Nb3Mn (Cmmm) | hybrid DFT (HSE06) | E_f 0.49 eV per atom
Al3NAs2 (I-4m2), +1.5% biaxial strain in the (001) plane | DFT (PBEsol) | wavenumber of the lowest-lying optical phonon at the Brillouin zone centre (negative if imaginary) 81.81 cm^-1 | directionally averaged lattice thermal conductivity κ_L at 300 K 15.83 W/m·K | κ_L (⊥ c, 300 K) 18.45 W/m·K | isotopically pure lattice thermal conductivity κ_pure at 300 K, averaged over x, y and z 15.83 W/m·K
ZrAuGe2 (No. 123) | DFT (PBEsol) | ħω_p (directional average) 6.038 eV | basal-plane Drude plasma energy ħω_p 6.017 eV | bare c-axis plasma frequency ω_p,c 6.078 eV | ⟨ρλ⟩ (orientational average) 11.95 10⁻¹⁶ Ω m² | in-plane ρλ product 12.25 10⁻¹⁶ Ω m² | ρλ figure of merit for c-axis transport 11.39 10⁻¹⁶ Ω m²
ordered ZnSn0.5Si0.5N2 (No. 82), +2% biaxial (001) strain at constant perpendicular cell length | r²SCAN+D3(BJ) | wavenumber of the lowest-lying optical phonon at the Brillouin zone centre (negative if imaginary) 160.1 cm^-1 | direction-averaged optical dielectric constant 5.806 | directionally averaged long-wavelength refractive index 2.410
Nb5Pb (No. 65) | DFT (r2SCAN) | K_0 164 GPa
NaIrSe2 (No. 164) | PBEsol on HSE06 bands with spin–orbit coupling | directionally averaged electron mobility at 300 K 292.7 cm2/V·s | basal-plane component of the electron mobility tensor at 300 K 341.9 cm2/V·s | electron mobility along the c axis at 300 K 194.4 cm2/V·s | p-type carrier mobility at 300 K (orientational average) 24.57 cm2/V·s | 300 K ab-plane hole mobility μ_h 31.35 cm2/V·s | μ_h,c (300 K) 11.02 cm2/V·s
BiNbO4 (bismuth niobate) (No. 13) | GW (G0W0@HSE06) | theoretical minimum vertical band gap 3.607 eV [experimental value: BiNbO4 (P-1): band gap = 3.36 eV (powder, diffuse reflectance)]
D019 Ti3In (P63/mmc) | DFT (r2SCAN) | average volume per atom 18.0 Å3/atom